Simulation summary

Task: estimate the GGA-PBE result for Cd2ZnSe3 (space group I-4m2).
Answer: volume 27.5 Å³/atom

Q: What does PET-OMat-S+D3(BJ) (machine-learned potential) give for YInN2 (space group P-4m2)?
A: The volume is 16.9 Å³/atom.

Q: What does PET-OMat-S (machine-learned potential) give for ordered AlP$_{0.5}$As$_{0.5}$ (space group R$\bar{3}$m, rhombohedral)?
A: The volume is 17.5 Å³/atom.

Task: estimate the PET-OMAD-S (machine-learned potential) result for ordered Si$_{0.5}$Ge$_{0.25}$Sn$_{0.25}$ (space group Pmm2, orthorhombic) (+2.25% (001) biaxial strain).
Answer: volume 24.4 Å³/atom

Q: What does GGA-PBEsol give for Cu (space group Fm$\bar{3}$m, cubic) (pressure: 3 GPa)?
A: The volume is 11.2 Å³/atom.
In experiments on Cu (Fm-3m) at ambient pressure, the volume is 11.49 Å³/atom (180 K, diffraction).

Task: estimate the GGA-PBEsol result for L1₁-ordered CuPt (+2% (0001) biaxial strain).
Answer: volume 13.7 Å³/atom

Q: What does GGA-PBE give for GaBP$_2$ (space group R3m, rhombohedral)?
A: The volume is 16.1 Å³/atom.

Q: What does PET-OMAD-S (machine-learned potential) give for iron pyrite (FeS$_2$)?
A: The volume is 12.6 Å³/atom.
When FeS2 (Pa-3) is measured, the volume is 13.25 Å³/atom (295 K, diffraction).